Task: estimate the GGA-PBEsol result for InGaPSb (#160) (keeping the InGaAsSb lattice).
Answer: mean distance to the nearest neighbour 2.517 Å and mean distance from the P site to its 4 nearest neighbours 2.567 Å

Task: estimate the PBE+D3(BJ) result for HfSe2 (Pa-3).
Answer: bulk modulus 92 GPa

Q: What does optB88-vdW give for InBPSb (R3m) (at 3 GPa)?
A: The computed smallest direct gap is 0.709 eV.

Q: What does TPSS give for ZrHf2TiS8 (#21) (remark: doubtful: the gap is so narrow that the bands may be inverted)?
A: The hole mass (harmonic mean over directions) is 1.097 m_e.

Task: estimate the LDA result for SrNi2Ge2 (#139) (uniaxially strained by +2% along [001]).
Answer: density of states within about 0.2 eV of the Fermi level 0.643 states/eV per atom, energy relative to the unstrained cell 1.434 meV/atom and uniaxial stress, positive in tension 1.326 GPa

Task: estimate the GGA-PBE result for Ir2Cu3Al3 (#187) (external pressure of 2 GPa).
Answer: density of states within about 0.2 eV of the Fermi level 0.411 states/eV per atom

Q: What does MACE-MPA-0 (machine-learned potential) give for rock-salt InN (Fm-3m) (+1.5% uniaxial strain along [001]) (remark: without LO-TO splitting)?
A: The highest zone-center phonon is 231 cm-1.
Experimentally, InN (F-43m) has a highest zone-centre phonon of 457 cm⁻¹ (film, Raman scattering).

Q: What does rev-vdW-DF2 give for Mo2SSe2Te (#156) (biaxially strained by +1% in the (0001) plane)?
A: The strain normal to the (0001) plane is -0.453 %.